MACE-MPA-0 (machine-learned potential) run on Li2Ca2Mg2O5 (space group P-3m1) finished: elastic constant C44 = 86.00 GPa
PBE+D3(BJ) run on hexagonal SbNbBi2F2 (space group P-6m2, no. 187) finished: formation energy = -0.72 eV per atom
PET-OMAD-S (machine-learned potential) run on MgZnO2 (space group R3m), -1.2% biaxial strain in the (0001) plane finished: volume = 11.7 Å³ per atom
GGA-PBEsol run on Sr4GeBr4 (space group P-43m) finished: lowest optical phonon at the zone centre (negative if imaginary) = 39.47 cm⁻¹
MACE-MPA-0 (machine-learned potential) run on triclinic ScGaGeSiO7 (space group P1, no. 1), -2% biaxial strain in the (001) plane finished: volume = 11.4 Å³ per atom
LDA run on cubic Tl2TeCl6 (space group Fm-3m, no. 225), +2% uniaxial strain along [001] finished: energy relative to the unstrained cell = 0.693 meV/atom, uniaxial stress, positive in tension = 0.502 GPa
GGA-PBEsol run on monoclinic NaAgSc2S4 (space group C2/m, no. 12), at 1 GPa finished: volume = 18.7 Å³ per atom
GGA-PBEsol run on trigonal Sb2AlAs3 (space group P3m1, no. 156) finished: volume = 29.2 Å³ per atom
AM05 run on rutile WO2 (space group P4_2/mnm, no. 136) finished: volume = 10.9 Å³ per atom; vs expt.: WO2 (P21/c): volume = 11.09 Å³/atom (diffraction)
LDA run on monoclinic ScAlO3 (space group C2/m, no. 12), +1.5% biaxial strain in the (001) plane, other dimensions held finished: mean distance to the nearest neighbour = 1.916 Å, shortest distance from O to its first shell of neighbours = 1.805 Å, longest distance from O to its first shell of neighbours = 2.312 Å
revPBE run on Y2FeCo3B4 (space group C222) finished: density of states within about 0.2 eV of the Fermi level = 0.420 states/eV per atom
GGA-PBEsol run on beta-AlCo (remark: without LO-TO splitting) finished: highest zone-center phonon = 341 cm⁻¹
PBE+U run on rhombohedral CaLa2FeO6 (space group R-3, no. 148), +1% uniaxial strain along [0001] finished: largest spin moment on one atom = 3.733 μB
GGA-PBE run on B1 PbTe, -1% uniaxial strain along [001] finished: density = 7.916 g/cm³, mean distance to the nearest neighbour = 3.252 Å, shortest distance from Te to its first shell of neighbours = 3.252 Å, longest distance from Te to its first shell of neighbours = 3.286 Å, mean transverse strain = 0.051 %; vs expt.: unstrained PbTe (rock salt, Fm-3m): density = 8.2 g/cm³ (300 K)
PBEsol+D3(BJ) run on rhombohedral BiSbSe3 (space group R3m, no. 160) finished: volume = 25.6 Å³ per atom
rSCAN run on Ga2PBr, isolated sheet (remark: doubtful) finished: work function = 5.52 eV